Q: What does PET-OMat-S (machine-learned potential) give for α-cristobalite SiO2 in P41212 (+2% biaxial strain in the (100) plane)?
A: The mean atomic volume is 16 Å³ per atom.
Experimentally, unstrained SiO2 (P41212) has a volume of 14.36 Å³/atom (301 K, diffraction).